Simulation summary

According to SCAN, NbGaF3 in Pm-3m has a formation energy from the elements of -1.71 eV per atom.

According to GGA-PBEsol, ordered LiIn0.5Ga0.5SeTe in C2 has a volume per atom of 27.4 Å^3/atom.

According to r²SCAN, Ta3V2CN4 in P3m1 has a calculated band gap of 0.00 eV.

According to GGA-PBEsol, ZrW3 in Immm has a lowest zone-centre optic mode frequency (negative when imaginary) of 138.1 cm^-1.

According to mBJ, MgNbVO6 in Cm has a directional harmonic mean hole mass ⟨1/mh*⟩⁻¹ of 2.634 m₀.

At the HSE level, KFeO3 in R-3 shows a magnetic moment per atom of 0.00 Bohr magnetons per atom.

According to GGA-PBEsol, Sc3S in Cmcm (-1.5% uniaxial strain along [010]) has a volume per atom of 19.1 Å^3/atom.

At the HSE level, Cs2PbTe2 in Ibam (-2.4% biaxial strain in the (001) plane) shows an electron effective mass m* of 1.09 m₀.

At the r²SCAN level, CoPt3Fe4 in C2/m shows a density of states within about 0.2 eV of the Fermi energy of 0.835 states/eV per atom, a spin polarization near the Fermi level of -61.94 % and a highest spin magnetic moment among all atomic sites of 3.143 μ_B.

According to GW (G0W0 from PBE), CdHfO3 in R-3 (at 6 GPa) has a calculated minimum direct energy gap of 4.690 eV.

According to HSE, Ge4SiC in P3m1 ((0001) biaxial strain, ε = -1%) has a density of states within about 0.2 eV of the Fermi energy of 0.075 states/eV per atom.

According to PET-OMat-S (machine-learned potential), ordered Cs0.5K0.5GeSb in P3m1 has a lowest zone-centre optic mode frequency (negative when imaginary) of 33.00 cm^-1.

According to HSE, Rb3ClBr2 in P-3m1 has a calculated minimum direct energy gap of 5.482 eV, a GH of 7.07 GPa, a VRH-averaged elastic modulus E of 18.02 GPa, an elastic stiffness constant C11 of 22.15 GPa, an elastic stiffness constant C12 of 7.54 GPa and an elastic stiffness constant C13 of 10.22 GPa.

At the GGA-PBEsol level, Ba3Y4O9 in R3 ((10-10) biaxial strain, ε = +2%) shows a c-axis length of 25.79 Å, a density of 5.536 g/cm3, a mean nearest-neighbour distance of 2.309 Å, a shortest O–X distance (X in the first shell) of 2.192 Å, a maximum first-shell bond length around oxygen of 2.468 Å and a relative change in the (10-10) interplanar spacing of -1.491 %. In the lab, unstrained Ba3Y4O9 (R3) shows a = 6.11, c = 25.187 Å (293 K, X-ray and neutron powder diffraction).

According to r²SCAN, Fe14CoNi in I4/mmm ((001) biaxial strain, ε = +1%) has a magnetic moment per atom of 2.45 Bohr magnetons per atom.

At the HLE17 level, MgC2 in P42/mnm ((100) biaxial strain, ε = +1.5%) (remark: doubtful) shows a directional harmonic mean hole mass ⟨1/mh*⟩⁻¹ of 2.664 m₀.

According to GGA-PBEsol, Ba2BiAsO6 in R-3 (at the lattice parameters of Ba2BiSbO6) has a calculated minimum direct energy gap of 1.832 eV.

At the PET-OMat-S (machine-learned potential) level, Ta2Nb2Ir5 in Immm shows a volume per atom of 16.1 Å^3/atom.

According to HSE, MgSb2O6 in P-31m has an elastic stiffness constant C33 of 149.4 GPa, an elastic stiffness constant C44 of 53.02 GPa, a VRH Poisson's ratio of 0.273, a polycrystalline longitudinal sound velocity of 6.197 km s⁻¹, a transverse sound velocity vt of the polycrystalline aggregate of 3.464 km s⁻¹ and a Debye temperature from elastic constants of 505.8 K.

At the r²SCAN level, CrB-type YSi in Cmcm ([001], [010] shear strain component = +1.5%) shows a density of states within about 0.2 eV of the Fermi energy of 0.479 states/eV per atom, a mean Fermi speed of 4.691 10⁵ m/s, an elastic strain energy of 0.835 meV/atom and a shear stress component of 0.802 GPa.

According to AM05, ZnV2O4 in I41/amd has a density of states within about 0.4 eV of the Fermi energy of 0.651 states/eV per atom and a highest spin magnetic moment among all atomic sites of 1.463 μ_B. As measured, it has an ordered moment of 0.65 μB (for V, 1.8 K, neutron powder diffraction).

According to GGA-PBEsol, IrAgCu2Al4 in P3m1 has a formation energy from the elements of -0.36 eV per atom.

At the HSE level, IrPt2Cu3 in Pmmm shows a density of states within about 0.2 eV of the Fermi energy of 0.436 states/eV per atom, a GH of 74.39 GPa, a VRH-averaged elastic modulus E of 199.6 GPa, a VRH Poisson's ratio of 0.341, a polycrystalline longitudinal sound velocity of 4.413 km s⁻¹ and a transverse sound velocity vt of the polycrystalline aggregate of 2.167 km s⁻¹.

At the HSE level, YIn2BiTe4 in P2/m (remark: doubtful: so small a gap may close between the k-points) shows a calculated band gap of 0.06 eV.

According to MACE-MPA-0 (machine-learned potential), ordered Sr0.5Ca0.5O in P-3m1 (P-3m1 ordering, 12% unlike pairs) has a volume per atom of 15.9 Å^3/atom.

At the HSE03 level, ordered YTa0.5Nb0.5Sn in P-4m2 shows a calculated band gap of 0.00 eV.

At the PET-OMat-S (machine-learned potential) level, HfNb3N2 in P4mm (at the lattice parameters of HfW3N2) shows an elastic stiffness constant C44 of 87.64 GPa, a VRH Poisson's ratio of 0.337, a polycrystalline longitudinal sound velocity of 6.566 km s⁻¹, a transverse sound velocity vt of the polycrystalline aggregate of 3.258 km s⁻¹ and a Debye temperature from elastic constants of 465.8 K.

According to GLLB-SC, scheelite-type SrMoO4 (remark: doubtful) has a directional harmonic mean hole mass ⟨1/mh*⟩⁻¹ of 3.323 m₀.

At the MN12-L level, W3As4 in I4/mmm shows a calculated band gap of 0.00 eV.

At the r²SCAN level, InGa6As7 in R3m shows a formation energy from the elements of -0.43 eV per atom.

According to HSE06+D3, CSe2 in Cmce (at 3 GPa) has a calculated band gap of 2.20 eV.

According to HSE, WAu4 in I4/m has a lowest zone-centre optic mode frequency (negative when imaginary) of 79.06 cm^-1.